We ran r2SCAN meta-GGA on ZnWN$_{2}$ in P6$_{3}$/mmc, no. 194 and found that its energy of formation is -0.41 eV/atom.
When Co$_{3}$Ti$_{2}$O$_{8}$ in Imm2, no. 44 is calculated with r2SCAN+rVV10, the volume is 10.4 Å³/atom.
We ran r2SCAN meta-GGA on MgAgAl in Cmcm, no. 63 and found that its net moment is 0.00 μB/atom.
When Li4NiFeO6 in C2 is calculated with r2SCAN+U, the largest atomic moment is 1.83 μB, the magnetisation is 0.00 T and the lead of parallel spins over the best other order is -0.6 meV per magnetic atom.
When K3CuZn2As3 in P-62m is calculated with r2SCAN meta-GGA, the net moment is 0.00 μB/atom.
When Cs$_{2}$AgFeF$_{6}$ in P4/mmm, no. 123 is calculated with r2SCAN with spin-orbit coupling in second variation, the orbital moment of the most magnetic atom in r2SCAN is 0.010 μB.
When Cs$_{4}$AgHgO$_{4}$ in C2/m, no. 12 is calculated with r2SCAN meta-GGA, the density is 5.38 g/cm³, the energy above competing phases is 47 meV/atom and the cohesive energy is 2.76 eV/atom.
When MgCu in Pm-3m is calculated with r2SCAN meta-GGA, the energy of formation is -0.06 eV/atom.
We ran r2SCAN meta-GGA on Ba$_{2}$CaGaTe$_{4}$I in Cmc2$_{1}$, no. 36 and found that its density is 5.08 g/cm³, its energy above competing phases is 30 meV/atom and its cohesive energy is 3.73 eV/atom.
When MgBe2P2 in P-3m1 is calculated with diffusion Monte Carlo on cohesion (with LDA's fixed nodes, against r2SCAN), the correction by diffusion Monte Carlo to the cohesive energy is -0.25 eV per atom.
When rock salt YSb is calculated with HSE06 hybrid DFT, the net moment is 0.00 μB/atom.
When Y3O3(BO3) in R3c is calculated with HSE06 hybrid DFT, the energy of formation is -3.42 eV/atom.
When CaSnO$_{3}$ in Pnma, no. 62 is calculated with r2SCANh, the volume is 12.3 Å³/atom. Measurements on CaSnO3 (Pnma) find a volume of 12.42 Å³/atom (diffraction).
We ran HSE06 hybrid DFT on LaCdAs$_{2}$ in P2$_{1}$/m, no. 11 and found that its calculated band gap is 0.00 eV.
When La3WN5 in Amm2 is calculated with r2SCAN meta-GGA, the net moment is 0.00 μB/atom.
We ran HSE06 hybrid DFT on RbTl$_{3}$InF$_{7}$ in P1, no. 1 and found that its volume is 21.1 Å³/atom.